DFT results

Crystal; Space group; Functional; Volume [Å³/atom]; experiment
CuLaSe2; P21/c, No. 14; r²SCAN; 23.4; volume = 23.06 Å³/atom (diffraction)
PbF2; P-62m; GGA-PBE; 16.2; PbF2 (Fm-3m): volume = 17.46 Å³/atom (diffraction)
ZrFeOF5; Cmc21, No. 36; GGA-PBE; 16.8; -
Li4MnCl5; P4/nmm; r2SCAN+U+rVV10; 17.2; -
AuKSe; Cmcm, No. 63; GGA-PBE; 32.5; volume = 29.27 Å³/atom (diffraction)
FeAg3Cl6; P21/c, No. 14; r2SCAN+U+rVV10; 21.1; -
cubic perovskite CuLaO3; -; r²SCAN; 11.3; CuLaO3 (P4/mmm): volume = 11.59 Å³/atom (diffraction)
Cu2SiTe3; C222, No. 21; r²SCAN; 25.9; -